DFT results

According to DFT (PBEsol), Ta4SnC2Se (space group P-6m2) has a computed band-gap energy of 0.0 eV.
At the r2SCAN meta-GGA level, Ti6NbAl5 (space group P2/m) (+3% shear strain between [100] and [010]) shows a computed band-gap energy of 0.0 eV.
According to DFT-LDA, C$_{4}$H$_{10}$Br$_{2}$CuN$_{10}$ (space group #2) (remark: doubtful) has a hole effective mass m$_{h}$* harmonically averaged over directions of 5.933 m_e.
At the revTPSS level, Pt$_{2}$SnHfS$_{8}$ (space group #10) (remark: doubtful: it includes the strain energy of another functional's geometry) shows a ΔH$_{f}$ of -0.6 eV atom⁻¹.
According to DFT-LDA, RuTlKF$_{6}$ (space group #216) has a spin polarisation near the Fermi level of -100 % and a maximum atom-resolved spin moment of 1.436 μ_B.
According to r2SCAN meta-GGA, GaAgAu$_{4}$ (space group #65) has a ΔH$_{f}$ of -0.1 eV atom⁻¹.
At the DFT (PBEsol) level, AlFe$_{14}$Si (space group #65) shows a cell volume per atom of 11 Å^3/atom.
At the r2SCAN+D3(BJ) level, C4H9PO4Se (space group Pc) shows a cell volume per atom of 11 Å^3/atom.
According to AK13, C3H6MoN2O6 (space group P21/m) (at 3 GPa) (remark: doubtful) has a hole effective mass m$_{h}$* harmonically averaged over directions of 6.553 m_e.
At the HSE06 hybrid DFT level, NaO$_{2}$Cl (space group #63) shows a computed band-gap energy of 4.3 eV.
According to vdW-DF2, WS2 (space group Pa-3) has a cell volume per atom of 19 Å^3/atom. When WS2 (R3m) is measured, the volume is 17.74 Å³/atom (diffraction).
At the DFT (PBEsol) level, NiK$_{4}$O$_{4}$ (space group #12) shows an electronic DOS in a window of about ±0.2 eV centered on the Fermi energy of 0.994 states/eV per atom, a spin polarisation near the Fermi level of -99.61 % and a maximum atom-resolved spin moment of 0.830 μ_B.